According to r2SCAN meta-GGA, CaBiO₂I (I4mm) has a V/N of 21.5 Å3/atom.
As measured, Mg3NF3 (Pm-3m) has a volume of 10.71 Å³/atom (diffraction). According to r²SCAN+rVV10, Mg₃NF₃ (Pm3̄m) has a V/N of 10.5 Å3/atom.
According to r2SCAN meta-GGA, Ho₆PtAu (Amm2) has a V/N of 27.3 Å3/atom.
At the r²SCAN+rVV10 level, CaLa₃CI₃ (P3̄1m) shows a V/N of 31.4 Å3/atom.
At the r2SCAN meta-GGA level, Mg₂O(SO₄) (I4₁/amd) (spin-restricted) shows a V/N of 11.1 Å3/atom.
At the DFT (PBE) level, Ta₅Al₃B (P6₃/mcm) shows a V/N of 15.8 Å3/atom.
According to DFT (PBE), ZnBeS₂ (Pna2₁) has a V/N of 17.1 Å3/atom.
Experimentally, Fe2O(PO4) (I41/amd) has a volume of 11.08 Å³/atom (293 K, diffraction). At the PBE0 level, Fe₂O(PO₄) (I4₁md) shows a V/N of 11.2 Å3/atom.
According to r2SCAN meta-GGA, NaAlS₂ (I4̄2d) has a V/N of 22.4 Å3/atom.
According to r²SCAN+U, Ca₃MnO₄ (C2/m) has a V/N of 13.0 Å3/atom.
At the HSE06+D3 level, KLiPbO₂ (C2/m) shows a V/N of 16.5 Å3/atom.
According to r²SCAN+rVV10, Mn₂Ni₂Ga (I4/mmm) has a V/N of 12.3 Å3/atom.
At the r2SCAN meta-GGA level, Ba₂LaOsO₆ (C2/m) shows a V/N of 15.8 Å3/atom.
According to r2SCAN meta-GGA, ScZrAl4 (F-43m) has a V/N of 17.7 Å3/atom.
According to r2SCAN meta-GGA, NaLaZn₂Sn₂ (P6₃/mmc) has a V/N of 23.9 Å3/atom.
According to DFT (PBE), LiHfPtAl (F4̄3m) has a V/N of 15.8 Å3/atom.
At the r²SCAN+rVV10 level, CsLiMn₂As₂ (Pmmn) shows a V/N of 23.2 Å3/atom.
According to r2SCAN meta-GGA, Ca₃Ru₂Ga₂Si₄ (Immm) has a V/N of 19.2 Å3/atom.
At the r²SCAN+U level, CdCrF₄ (P2₁/c) shows a V/N of 14.1 Å3/atom.
At the HSEsol level, PbTi2O6 (P-31m) shows a V/N of 11.0 Å3/atom.
According to DFT (PBE), ThSnTe (I4/mmm) has a V/N of 29.9 Å3/atom.
Experiment gives Cr3S4 (C2/m) a volume of 15.71 Å³/atom (diffraction). According to DFT (PBE), monoclinic Cr₃S₄ has a V/N of 16.0 Å3/atom.
At the r²SCAN+rVV10 level, CdInBr₃ (Pnma) shows a V/N of 29.4 Å3/atom.
At the r²SCAN+rVV10 level, Rb₂Pb₃O₇ (C2/m) shows a V/N of 15.8 Å3/atom.